Calculated properties

According to r²SCAN, Pb₂(CO₃)F₂ [Pbcn, No. 60] has a slope of Eg versus pressure of 3.3 meV/GPa, a computed band gap volume deformation potential of -0.18 eV, a computed direct-gap volume deformation potential aV of -1.02 eV and a bulk modulus −V(∂P/∂V) of 53.6 GPa.
At the r²SCAN+rVV10 level, BaSe₃ [P-42₁m, No. 113] shows a slope of Eg versus pressure of 16.1 meV/GPa, a computed band gap volume deformation potential of -0.58 eV, a computed direct-gap volume deformation potential aV of 0.16 eV and a bulk modulus −V(∂P/∂V) of 36.3 GPa.
At the r²SCAN level, InPO₄ [I4₁/amd, No. 141] shows a slope of Eg versus pressure of 69.6 meV/GPa, a computed band gap volume deformation potential of -10.5 eV, a computed direct-gap volume deformation potential aV of -10.5 eV and a bulk modulus −V(∂P/∂V) of 151 GPa. In the lab, InPO4 (Cmcm) shows a bulk modulus of 97 GPa (powder, synchrotron XRD in a diamond anvil cell).
At the r²SCAN+U level, Ni(VO)2(PO4)2 [P21/c] shows a slope of Eg versus pressure of -23.1 meV/GPa, a computed band gap volume deformation potential of 2.17 eV, a computed direct-gap volume deformation potential aV of 1.98 eV, a d(log moment)/d(log volume) of 0.17 and a bulk modulus −V(∂P/∂V) of 93.6 GPa.
According to r²SCAN+U, Ba₂Ni(PO₄)₂ [P2₁/c, No. 14] has a slope of Eg versus pressure of 45.3 meV/GPa, a computed band gap volume deformation potential of -3.59 eV, a computed direct-gap volume deformation potential aV of -3.59 eV, a d(log moment)/d(log volume) of -0.01 and a bulk modulus −V(∂P/∂V) of 79.2 GPa.
According to r²SCAN+rVV10, C₆H₆N₄S₂ [P2₁/c, No. 14] has a slope of Eg versus pressure of -69.8 meV/GPa, a computed band gap volume deformation potential of 1.30 eV, a computed direct-gap volume deformation potential aV of 1.27 eV and a bulk modulus −V(∂P/∂V) of 18.6 GPa.
At the r²SCAN level, Sm(HCO₂)₃ [R3m, No. 160] (remark: 4f levels left out) shows a slope of Eg versus pressure of -15.8 meV/GPa, a computed band gap volume deformation potential of 1.39 eV, a computed direct-gap volume deformation potential aV of 1.38 eV and a bulk modulus −V(∂P/∂V) of 87.7 GPa.
According to r²SCAN, Bi(SO4)F [C2/m] has a slope of Eg versus pressure of 60.2 meV/GPa, a computed band gap volume deformation potential of -4.00 eV and a bulk modulus −V(∂P/∂V) of 66.3 GPa.
At the r²SCAN+U level, FeSn₃(PO₄)₆ [R3, No. 146] shows a slope of Eg versus pressure of -12.5 meV/GPa, a computed band gap volume deformation potential of 0.64 eV, a computed direct-gap volume deformation potential aV of 1.02 eV, a d(log moment)/d(log volume) of 0.02 and a bulk modulus −V(∂P/∂V) of 51.2 GPa.
At the r²SCAN+rVV10 level, RbPaF₆ [Cmme, No. 67] shows a slope of Eg versus pressure of -33.1 meV/GPa, a computed band gap volume deformation potential of 0.35 eV, a computed direct-gap volume deformation potential aV of 0.33 eV and a bulk modulus −V(∂P/∂V) of 10.6 GPa.
According to r²SCAN+U, CoP₄O₁₁ [P2₁/c, No. 14] has a slope of Eg versus pressure of -25.2 meV/GPa, a computed band gap volume deformation potential of 1.02 eV, a computed direct-gap volume deformation potential aV of 1.57 eV, a d(log moment)/d(log volume) of -0.01 and a bulk modulus −V(∂P/∂V) of 40.4 GPa.
According to r²SCAN, ZrSnO₄ [Cmmm, No. 65] has a slope of Eg versus pressure of 32.1 meV/GPa, a computed band gap volume deformation potential of -6.60 eV, a computed direct-gap volume deformation potential aV of -6.60 eV and a bulk modulus −V(∂P/∂V) of 206 GPa.
According to r²SCAN, ordered Zr₀.₅Ti₀.₅O₂ [C2/m, No. 12] has a slope of Eg versus pressure of 18.3 meV/GPa, a computed band gap volume deformation potential of -3.28 eV, a computed direct-gap volume deformation potential aV of -2.93 eV and a bulk modulus −V(∂P/∂V) of 179 GPa. When Zr0.5Ti0.5O2 (columbite-type (alpha-PbO2), disordered cations, Pbcn) is measured, the bulk modulus is 144 GPa (ceramic, 300 K, high-pressure x-ray diffraction).
According to r²SCAN, InGa₂AlO₆ [C2/c, No. 15] has a slope of Eg versus pressure of 32.8 meV/GPa, a computed band gap volume deformation potential of -5.87 eV, a computed direct-gap volume deformation potential aV of -5.97 eV and a bulk modulus −V(∂P/∂V) of 179 GPa.
At the r²SCAN+rVV10 level, C₂₂H₁₂N₆NiS₄ [P-1, No. 2] shows a slope of Eg versus pressure of 1.2 meV/GPa, a computed band gap volume deformation potential of -0.02 eV, a computed direct-gap volume deformation potential aV of -0.22 eV and a bulk modulus −V(∂P/∂V) of 13.5 GPa.
At the r²SCAN+rVV10 level, Rb₃As [P6₃/mmc, No. 194] shows a slope of Eg versus pressure of 65.8 meV/GPa, a computed band gap volume deformation potential of -0.88 eV, a computed direct-gap volume deformation potential aV of -1.34 eV and a bulk modulus −V(∂P/∂V) of 13.3 GPa.